[PBE] AgNb [Pmma]: ΔHf = 0.3 eV per atom
[PBEsol] ordered InAl0.5Ga0.5O3 [Cm], under biaxial strain of +3% in the (100) plane: E(ε) − E(0) = 10.85 meV atom⁻¹, mean in-plane stress σ∥ (positive = tensile) = 5.393 GPa
[r2SCANh] wurtzite cuprous chloride, uniaxial [1-100] strain of +1.6%, laterally clamped: computed Eg = 1.8 eV; vs expt.: unstrained CuCl (phase not stated): band gap 3.4 eV (4.2 K, direct, at liquid helium temperature)
[r2SCAN] SnSi4CGe4 [Cm], -0.8% biaxial strain in the (001) plane: cell length a = 12.70 Å, lattice parameter b = 3.764 Å, lattice parameter c = 9.377 Å, theoretical density = 4.523 g/cm3, mean NN distance = 2.232 Å, smallest first-neighbour distance of tin = 2.234 Å
[PBEsol] GeZrTi2O8 [P-4m2]: ΔHf = -2.7 eV per atom
[PET-OMAD-S+D3(BJ) (machine-learned potential)] ordered In0.2Ga0.8P [I-4m2]: C44 = 53.21 GPa, ν (Hill average) = 0.285, HV (empirical estimate) = 6.161 GPa, longitudinal acoustic velocity (polycrystalline average) = 5.527 km s⁻¹, polycrystalline shear wave velocity = 3.032 km s⁻¹, Debye temperature derived from elastic moduli = 367.6 K
[SevenNet-0 (machine-learned potential)] Sn3CuHf5 [P6_3/mcm], under biaxial strain of +1% in the (0001) plane: volume per atom = 21 Å3/atom
[vdW-DF-cx] PbS (lead sulphide) [Fm-3m], using the PbSe cell parameters: ν (Hill average) = 0.208, longitudinal acoustic velocity (polycrystalline average) = 3.304 km s⁻¹, polycrystalline shear wave velocity = 2.007 km s⁻¹, Debye temperature derived from elastic moduli = 213.8 K; vs expt.: unstrained PbS (Fm-3m): Poisson's ratio 0.28 (300 K, ultrasonic pulse-echo), longitudinal speed of sound 3450 m/s (300 K, ultrasonic pulse-echo), Debye temperature 227 K (200 K, calorimetric); unstrained PbS (NaCl type, Fm-3m): transverse speed of sound 1910 m/s
[PBEsol] Mn3NiN [P4/mmm], -1% uniaxial strain along [110] (remark: doubtful): tension-positive uniaxial stress = -3.455 GPa
[revPBE] BaPbTi2O6 [P4mm] (remark: doubtful: it includes the strain energy of another functional's geometry): ΔHf = -2.5 eV per atom
[PBEsol] NiRu [P-3m1]: density of electronic states g(E) within roughly 0.2 eV on either side of the Fermi level = 1.430 states/eV per atom, mean carrier speed at the Fermi energy = 2.781 10⁵ m/s, direction-averaged ωp = 6.018 eV, bare in-plane plasma frequency ωp,ab = 6.008 eV, Drude plasma energy ħω_p along the c axis = 6.037 eV, orientation-averaged ρλ product = 5.459 10⁻¹⁶ Ω m²
[PBEsol] NbW3 [Cmmm]: ν (Hill average) = 0.303, longitudinal acoustic velocity (polycrystalline average) = 5.261 km s⁻¹, polycrystalline shear wave velocity = 2.797 km s⁻¹, Debye temperature derived from elastic moduli = 368.7 K
[PBE] CdSnS2 [P4/mmm]: density of electronic states g(E) within roughly 0.2 eV on either side of the Fermi level = 0.172 states/eV per atom, mean carrier speed at the Fermi energy = 7.196 10⁵ m/s, Hill-averaged shear modulus GH = 29.55 GPa, Young's modulus E in the Hill approximation = 76.15 GPa, C11 = 97.09 GPa, C12 = 53.01 GPa
[MACE-MPA-0 (machine-learned potential)] Pt5W2Ta3 [P4/mmm]: C44 = 160.3 GPa
[PBEsol] NiPtIr2Si4 [Pm], under biaxial strain of -3% in the (100) plane: density of electronic states g(E) within roughly 0.2 eV on either side of the Fermi level = 0.267 states/eV per atom, E(ε) − E(0) = 30.37 meV atom⁻¹, mean in-plane stress σ∥ (positive = tensile) = -11.65 GPa
[PBE] KBaTiBiO6 [F-43m], at 12 GPa: average electron effective mass = 0.35 m_0
[PBE] MnAgF3 [Pm-3m] (remark: not the ground state): total magnetic moment per atom = 0.0 μ_B/atom
[PBEsol] AgTe [F-43m]: theoretical density = 6.563 g/cm3, mean NN distance = 2.685 Å, cell length a = 6.200 Å, mean Te-site bond distance (CN = 4) = 2.685 Å; vs expt.: AgTe (empressite, Pnma): density 7.51 g/cm³ (298 K)
[LDA] CuMnSe2 [R-3m]: total magnetic moment per atom = 1.0 μ_B/atom
[LAK] ZrN (zirconium mononitride) [Fm-3m], using the NbN cell parameters: density of electronic states g(E) within roughly 0.2 eV on either side of the Fermi level = 0.294 states/eV per atom, mean carrier speed at the Fermi energy = 11.20 10⁵ m/s
[PET-OMAD-S (machine-learned potential)] InCuAu2Sb [P3m1]: Hill-averaged shear modulus GH = 10.59 GPa, Young's modulus E in the Hill approximation = 30.60 GPa, C11 = 121.5 GPa, C12 = 94.39 GPa, C13 = 67.69 GPa, C33 = 130.2 GPa
[MACE-MPA-0 (machine-learned potential)] AlBiO3 [I4/mcm]: ΔHf = -2.2 eV per atom
[r2SCAN] Ni3IrSi4 [Pm]: density of electronic states g(E) within roughly 0.2 eV on either side of the Fermi level = 0.254 states/eV per atom
[r2SCAN] α-gallium(III) nitride: volume per atom = 11 Å3/atom; vs expt.: volume 11.52 Å³/atom (diffraction)